crystal	space group	system	theory	remark	result	observed
Mg2ZnN2	I4/mmm	-	PBEsol on HSE06 bands with spin–orbit coupling	-	direction-averaged μe at 300 K 214.8 cm²/Vs; in-plane (basal) electron mobility at 300 K 193.0 cm²/Vs; μe,∥c (300 K) 258.4 cm²/Vs; electron mobility (strain-plane average, 300 K) 225.7 cm²/Vs; μe,⊥(300 K) along the strain-plane normal 193.0 cm²/Vs; hole mobility at 300 K averaged over x, y and z 27.98 cm²/Vs	-
ZrS₂ (zirconium disulfide)	R-3m	under 1.5 GPa pressure	PBEsol on HSE06 bands with spin–orbit coupling	-	direction-averaged μe at 300 K 71.73 cm²/Vs; in-plane (basal) electron mobility at 300 K 79.37 cm²/Vs; μe,∥c (300 K) 56.44 cm²/Vs; hole mobility at 300 K averaged over x, y and z 31.22 cm²/Vs; mobility of holes parallel to the basal plane at T = 300 K 13.70 cm²/Vs; 300 K hole mobility along the crystallographic c axis 66.26 cm²/Vs	ZrS2 (C6 (CdI2 type), P-3m1): electron mobility = 4.3 cm²/(V s) (single crystal, 1.1e+18 carriers per cm³, in the basal plane, 298 K, Hall mobility, n-type)
GaAl₂PAs₂	I-4m2	biaxial ε∥ = +1.2%, (001) plane	PBEsol on HSE06 bands with spin–orbit coupling	-	direction-averaged μe at 300 K 373.4 cm²/Vs; electron mobility (strain-plane average, 300 K) 495.2 cm²/Vs; μe,⊥(300 K) along the strain-plane normal 129.8 cm²/Vs; hole mobility at 300 K averaged over x, y and z 216.0 cm²/Vs; 300 K average hole mobility in the plane of the applied strain 207.6 cm²/Vs; component of the hole mobility tensor normal to the strained plane at 300 K 232.7 cm²/Vs	-
BeO (beryllium oxide)	F-43m	biaxial ε∥ = -1%, (110) plane	PBEsol on HSE06 bands with spin–orbit coupling	-	direction-averaged μe at 300 K 894.6 cm²/Vs; electron mobility (strain-plane average, 300 K) 819.2 cm²/Vs; μe,⊥(300 K) along the strain-plane normal 1045 cm²/Vs	-
GaAl₂N₃	Immm	biaxial ε∥ = -1.5%, (010) plane	PBEsol on HSE06 bands with spin–orbit coupling	-	direction-averaged μe at 300 K 480.4 cm²/Vs; electron mobility (strain-plane average, 300 K) 434.7 cm²/Vs; μe,⊥(300 K) along the strain-plane normal 571.6 cm²/Vs; hole mobility at 300 K averaged over x, y and z 134.9 cm²/Vs; 300 K average hole mobility in the plane of the applied strain 168.9 cm²/Vs; component of the hole mobility tensor normal to the strained plane at 300 K 66.95 cm²/Vs	-
ScAlN₂	P4/mmm	-	PBEsol on HSE06 bands with spin–orbit coupling	doubtful: the result may have an error that comes from the set-up or the analysis	direction-averaged μe at 300 K 439.4 cm²/Vs; in-plane (basal) electron mobility at 300 K 627.8 cm²/Vs; μe,∥c (300 K) 62.39 cm²/Vs	-
Be2SnGeP4	I-4	-	PBEsol on HSE06 bands with spin–orbit coupling	-	direction-averaged μe at 300 K 314.1 cm²/Vs; in-plane (basal) electron mobility at 300 K 413.0 cm²/Vs; μe,∥c (300 K) 116.4 cm²/Vs; hole mobility at 300 K averaged over x, y and z 441.0 cm²/Vs; mobility of holes parallel to the basal plane at T = 300 K 457.0 cm²/Vs; 300 K hole mobility along the crystallographic c axis 408.8 cm²/Vs	-
zinc-blende CdTe	F-43m	+2.25% shear strain between [110] and [001]	PBEsol on HSE06 bands with spin–orbit coupling	-	direction-averaged μe at 300 K 1205 cm²/Vs; hole mobility at 300 K averaged over x, y and z 112.8 cm²/Vs	unstrained CdTe (F-43m): hole mobility = 100 cm²/(V s) (295 K); unstrained CdTe (zincblende, F-43m): electron mobility = 1050 cm²/(V s) (300 K, high purity)
MgScIrGe	F-43m	-	PBEsol on HSE06 bands with spin–orbit coupling	-	direction-averaged μe at 300 K 326.9 cm²/Vs; hole mobility at 300 K averaged over x, y and z 92.09 cm²/Vs	-
AuInS2	R-3m	+2% uniaxial strain along [0001]	PBEsol on HSE06 bands with spin–orbit coupling	-	direction-averaged μe at 300 K 313.5 cm²/Vs; μe along the stress axis at 300 K 505.9 cm²/Vs; average electron mobility perpendicular to the stress at 300 K 217.3 cm²/Vs; hole mobility at 300 K averaged over x, y and z 28.60 cm²/Vs; μp (∥ stress, 300 K) 41.23 cm²/Vs; average hole mobility perpendicular to the stress at 300 K 22.28 cm²/Vs	-
ZrAuAl	F-43m	-	PBEsol on HSE06 bands with spin–orbit coupling	-	direction-averaged μe at 300 K 467.0 cm²/Vs; electron mobility (strain-plane average, 300 K) 467.0 cm²/Vs; μe,⊥(300 K) along the strain-plane normal 467.0 cm²/Vs; hole mobility at 300 K averaged over x, y and z 766.9 cm²/Vs; 300 K average hole mobility in the plane of the applied strain 766.9 cm²/Vs; component of the hole mobility tensor normal to the strained plane at 300 K 766.9 cm²/Vs	-
orthorhombic silicon disulfide	Ibam	shear strain of +1.8% between the [100] and [010] directions	PBEsol on HSE06 bands with spin–orbit coupling	-	direction-averaged μe at 300 K 81.20 cm²/Vs; hole mobility at 300 K averaged over x, y and z 26.05 cm²/Vs	-
Al₂SSe₂	Cm	-	PBEsol on HSE06 bands with spin–orbit coupling	-	direction-averaged μe at 300 K 120.5 cm²/Vs; hole mobility at 300 K averaged over x, y and z 20.41 cm²/Vs	-
LiZrPdAl	F-43m	-	PBEsol on HSE06 bands with spin–orbit coupling	-	direction-averaged μe at 300 K 70.19 cm²/Vs; hole mobility at 300 K averaged over x, y and z 77.45 cm²/Vs	-
CuPt-ordered InGaP₂	R3m	-	PBEsol on HSE06 bands with spin–orbit coupling	-	direction-averaged μe at 300 K 2450 cm²/Vs; in-plane (basal) electron mobility at 300 K 2663 cm²/Vs; μe,∥c (300 K) 2024 cm²/Vs; electron mobility (strain-plane average, 300 K) 2344 cm²/Vs; μe,⊥(300 K) along the strain-plane normal 2663 cm²/Vs; hole mobility at 300 K averaged over x, y and z 217.2 cm²/Vs	Ga0.5In0.5P (alloy, F-43m): electron mobility = 3000 cm²/(V s) (2e+15 carriers per cm³, 300 K, n-type, undoped), electron mobility = 3000 cm²/(V s) (2e+15 carriers per cm³, 300 K, undoped, n-type), hole mobility = 40 cm²/(V s) (1e+18 carriers per cm³, 300 K, p-type, Zn-doped)
ScGaAl₂N₄	Pm	-	PBEsol on HSE06 bands with spin–orbit coupling	-	direction-averaged μe at 300 K 541.7 cm²/Vs	-
Sc₃InN₄	Cmmm	-	PBEsol on HSE06 bands with spin–orbit coupling	-	direction-averaged μe at 300 K 370.7 cm²/Vs; hole mobility at 300 K averaged over x, y and z 90.51 cm²/Vs	-
monoclinic indium monoselenide	-	-	PBEsol on HSE06 bands with spin–orbit coupling	-	direction-averaged μe at 300 K 182.2 cm²/Vs; hole mobility at 300 K averaged over x, y and z 142.4 cm²/Vs	InSe (phase not stated): electron mobility = 900 cm²/(V s) (298 K), hole mobility = 5 cm²/(V s)
B2AsSb	P-4m2	-1.5% uniaxial strain along [001]	PBEsol on HSE06 bands with spin–orbit coupling	doubtful	direction-averaged μe at 300 K 1242 cm²/Vs; μe along the stress axis at 300 K 233.5 cm²/Vs; average electron mobility perpendicular to the stress at 300 K 1746 cm²/Vs	-
AlSe (aluminum monoselenide)	C2/m	-	PBEsol on HSE06 bands with spin–orbit coupling	-	direction-averaged μe at 300 K 132.6 cm²/Vs; hole mobility at 300 K averaged over x, y and z 94.28 cm²/Vs	-
Ga₂Al₂N₃P	Cmm2	-	PBEsol on HSE06 bands with spin–orbit coupling	-	direction-averaged μe at 300 K 872.0 cm²/Vs; hole mobility at 300 K averaged over x, y and z 115.8 cm²/Vs	-
LiYPtSn	F-43m	-	PBEsol on HSE06 bands with spin–orbit coupling	-	direction-averaged μe at 300 K 32.75 cm²/Vs; hole mobility at 300 K averaged over x, y and z 200.8 cm²/Vs	-
ScInAl₂N₄	R-3m	-	PBEsol on HSE06 bands with spin–orbit coupling	-	direction-averaged μe at 300 K 219.9 cm²/Vs; in-plane (basal) electron mobility at 300 K 239.5 cm²/Vs; μe,∥c (300 K) 180.8 cm²/Vs; electron mobility (strain-plane average, 300 K) 239.5 cm²/Vs; μe,⊥(300 K) along the strain-plane normal 180.8 cm²/Vs; mobility of holes parallel to the basal plane at T = 300 K 52.53 cm²/Vs	-
KGeAs	P6₃mc	-	PBEsol on HSE06 bands with spin–orbit coupling	-	direction-averaged μe at 300 K 1770 cm²/Vs; in-plane (basal) electron mobility at 300 K 2106 cm²/Vs; μe,∥c (300 K) 1099 cm²/Vs; hole mobility at 300 K averaged over x, y and z 134.0 cm²/Vs; mobility of holes parallel to the basal plane at T = 300 K 54.27 cm²/Vs; 300 K hole mobility along the crystallographic c axis 293.5 cm²/Vs	-